Crystal  Symmetry  Case  Theory  Volume per atom [Å³ per atom]  expt.
beta-gallium nitride  -  under biaxial strain of +2.4% in the (110) plane  PW91  12.5  unstrained GaN (P63mc): volume = 11.52 Å³/atom (diffraction)
Ni (nickel)  I4/mmm  -  DFT-PBEsol  10.5  Ni (Fm-3m): volume = 10.94 Å³/atom (diffraction)
ilmenite-type MgSnO3  R-3  -  rigid-ion Morse (force field)  11.5  -
ordered Ga0.5Al0.5As  P3m1  pressure: 0.5 GPa  PET-OMat-S (machine-learned potential)  23.5  -
Pb2ZrSnO6  P4/mmm  -  DFT-PBEsol  13.9  -
CuPt-ordered In0.5Ga0.5Sb  -  -  DFT (LDA)  30.7  -
LuY2O4Cl  P4/mmm  at 6 GPa  PET-OMAD-S (machine-learned potential)  14.9  -
In2AlN3  Cmc21  under biaxial strain of +0.75% in the (100) plane  SevenNet-0 (machine-learned potential)  14.2  -
tiemannite (mercury selenide)  -  under biaxial strain of +1.5% in the (001) plane  Stillinger-Weber (force field)  28.5  unstrained HgSe (F-43m): volume = 28.15 Å³/atom (diffraction)
2H-indium arsenide  -  -  PBE+D3(BJ)  28.6  InAs (F-43m): volume = 27.79 Å³/atom (diffraction)
TaVO5  Pm  pressure: 1.5 GPa  PET-MAD-S 1.6 (machine-learned potential)  12.2  TaVO5 (Pnma) at ambient pressure: volume = 16.19 Å³/atom (diffraction)
ordered Si0.25Ge0.75C  P-43m  under biaxial strain of +3% in the (111) plane  DFT-PBEsol  12.1  -
In3Ga2AlN6  P3m1  -  PET-OMat-S (machine-learned potential)  13.7  -
Mn3ZnC  Pm-3m  magnetic moments reversed on every other (111) plane  DFT-PBEsol  10.8  -
Zn2AgBiO4  Pmc21  +3% biaxial strain in the (001) plane  PET-OMAD-S (machine-learned potential)  14.0  -
CsCl-type SiCo  Pm-3m  -  DFT-r2SCAN  10.5  -
Ag3In3BiSb  Pmm2  -  PET-OMAD-S (machine-learned potential)  23.4  -
ordered Mg0.25Cd0.75S  Amm2  -3% strain applied along the [001] axis  DFT-PBE  25.0  -
Sn3Zr3C4Ge2  P3m1  -  DFT (LDA)  18.9  -
KF (potassium fluoride)  Fm-3m  -1% strain applied along the [001] axis  revPBE+D3(BJ)  19.2  unstrained KF (Fm-3m): volume = 19.11 Å³/atom (diffraction)
Y4Pd4AlBi  P4/m  +1.5% strain applied along the [100] axis  MACE-MPA-0 (machine-learned potential)  22.7  -
Ga6Al2P7As  P3m1  -  GFN1-xTB (tight binding)  22.3  -
Li2MnCoP2  P-4m2  -  PBE+rVV10L  13.3  -
HfZr3S8  C222  -  DFT (LDA)  22.2  -
Sr2Pd2Zn  C2/c  -  DFT-r2SCAN  24.0  -
AgCuAl2  P-6m2  -  DFT-r2SCAN  14.9  -
YAlN2  R-3m  pressure: 12 GPa  DFT-PBEsol  10.7  -
TiMo2ReS8  P3m1  -  PBE+D3(BJ)  17.4  -
GeSnO4  P-6m2  -  rigid-ion Morse (force field)  24.7  -
BaAl2TiO6  R32  pressure: 4.5 GPa  rigid-ion Morse (force field)  10.8  -
HfNbN2  C2/m  +1.2% strain applied along the [100] axis  PET-OMat-S (machine-learned potential)  11.4  -
ordered Si0.5Ge0.5  Cm  under biaxial strain of -1.6% in the (010) plane  MACE-MPA-0 (machine-learned potential)  21.3  -